First-principles data

ScAlN2 (space group C2/m)
functional: HSE03
theoretical E_g: 1.68 eV

Ta2BP (11-20) surface (space group R-3m), 10.0-Å-thick slab
functional: r2SCAN+rVV10
theoretical E_g: 0.00 eV

NbWMo (010) surface (space group Fmm2), 6.7-Å-thick slab
functional: DFT (LDA)
theoretical E_g: 0.00 eV

Ga5AlN6 (space group P31m)
functional: HSE06@PBE
theoretical E_g: 3.60 eV

Zr2Se3S (space group Cm), 2D slab, 2-layer
functional: revTPSS
theoretical E_g: 0.38 eV

rhombohedral K2Sn2O3 (space group R-3m)
functional: DFT-PBEsol
theoretical E_g: 0.98 eV

ScGaN2 (001) surface (space group Fd-3m), 10.9-Å-thick slab
functional: DFT-PBE
theoretical E_g: 1.33 eV

KNaAg4S3 (space group Cm)
functional: PBE0
theoretical E_g: 1.40 eV

In3AlGaP5 (010) surface (space group Cm), 4.0-Å-thick slab
functional: AM05
theoretical E_g: 1.94 eV

GeSnSTe (11-20) surface (space group R3m), 6.3-Å-thick slab
functional: HSE06@PBE
theoretical E_g: 1.01 eV

CdHgSeTe (11-20) surface (space group P3m1), 9.1-Å-thick slab
functional: PBE0+D4
theoretical E_g: 2.37 eV

ScSiGeNbO8 (space group I-4m2)
functional: PBE0
theoretical E_g: 5.51 eV

ferroelectric lithium niobate
functional: AM05
theoretical E_g: 3.33 eV
observed: optical gap = 3.7 eV (298 K)

2H-copper aluminum oxide (11-20) surface, 5.8-Å-thick slab
functional: optB88-vdW
theoretical E_g: 1.66 eV

sodium tellurite (Na2TeO3) (space group P-3)
functional: DFT-HSE06
theoretical E_g: 4.48 eV

AuBr (space group P42/ncm), sheet, 5 layers
functional: HSE06@PBE
theoretical E_g: 2.39 eV

Cd3Se2Te (space group P3m1), (11-20) surface, 9.0 Å film
functional: DFT-PBE
theoretical E_g: 1.29 eV

CdZn2SeTe2 (11-20) surface (space group P3m1), 6.4-Å-thick slab
functional: DFT-HSE06
theoretical E_g: 2.50 eV

InAlP2 (010) surface (space group Cm), 6.0-Å-thick slab
functional: DFT-PBEsol
theoretical E_g: 1.21 eV
observed: In0.5Al0.5P (zincblende random alloy, F-43m): smallest direct gap = 2.6 eV (film, low-temperature optical absorption)

Li2FCl (space group P3m1)
functional: r2SCAN0+D4
theoretical E_g: 7.68 eV

In2Ga2P3As (space group Amm2)
functional: DFT-PBEsol
theoretical E_g: 0.56 eV

beta-gallium oxide (100) surface (space group C2/m), 12.1-Å-thick slab
functional: PBE0@PBE
theoretical E_g: 4.41 eV
observed: bulk Ga2O3 (β, C2/m): optical gap = 4.7 eV (single crystal, (100) face, UV transmission)

InGaB2N4 (space group I-4)
functional: DFT-r2SCAN
theoretical E_g: 3.19 eV

TiNbC2 (space group P2/m)
functional: AM05
theoretical E_g: 0.00 eV

Ta4NbWC2N4 (space group Imm2)
functional: revPBE
theoretical E_g: 0.00 eV

LaNbO4 (space group I41/a), (001) surface, 11.5 Å film
functional: PBE0@PBE
theoretical E_g: 6.67 eV
observed: bulk LaNbO4 (monoclinic fergusonite, C2/c): band gap = 4.35 eV (powder, UV-vis diffuse reflectance)

Ta2SSe3 (space group R3m)
functional: DFT (LDA)
theoretical E_g: 0.00 eV

Sc4In3AlN8 (space group Cm)
functional: DFT-PBE
theoretical E_g: 1.04 eV

InGaAlN3 (space group P21)
functional: HSE06@PBE
theoretical E_g: 2.89 eV

InGaAlAs3, thin film exposing the (010) face, thickness ≈ 10 Å, indexed as {100} in the underlying tetragonal cell, P substituted for the outermost As
functional: HSE06@PBE
theoretical E_g: 1.45 eV

Cu2ScInW4O16 (space group C2)
functional: DFT-HSE06
theoretical E_g: 1.67 eV

indium metaphosphate (InP3O9) (space group Cc)
functional: HSE06@PBE
theoretical E_g: 6.27 eV
observed: InP3O9 (phase not stated): band gap = 5.6 eV